DFT results

formula, symmetry, system, functional, volume [Å³/atom], experiment
Co1 Si1 Sn1, #216, -, DFT (PBEsol), 15.8, -
Ba2 Ge1 N4 Si1, #82, -, DFT (r2SCAN), 15.1, -
B2 Br5 Cl1, #6, -, vdW-DF, 33.6, -
Cu3 Sb1 Te4, #121, -, MACE-MPA-0 (machine-learned potential), 28.8, -
Lu1 Ni2 P2, #164, -, DFT (PBEsol), 14.7, -
O1 Se1 Zr1, #129, -, HISS+SOC, 14.7, -
Al1 Ru2 Sc3, #123, -, r²SCAN+D3(BJ), 17.1, -
Fr2 H3 Rb1, #139, -, DFT (PBEsol), 30.2, -
Hf4SiC2As, P-6m2, -, DFT (r2SCAN), 15.7, -
Au1 Mg4 Sn1, #97, -, DFT (PBEsol), 21.8, -
YRhAuCd, Pmmm, -, r²SCAN+SOC, 19.2, -
Ag2 Se2 Sn1 Te1, #36, -, DFT (r2SCAN), 29.8, -
Cu1 K4 O2 S1 Tl1, #123, -, MS-B86bl, 28.8, -
As1 Ba1 Pt2, #122, at 0.5 GPa, DFT (PBEsol), 26.9, -
Na4KI5, Immm, -, DFT (r2SCAN), 36.0, -
Ir3 W1, #221, -, DFT (r2SCAN), 14.5, Ir3 W1 (P63/mmc): volume = 14.35 Å³/atom (diffraction)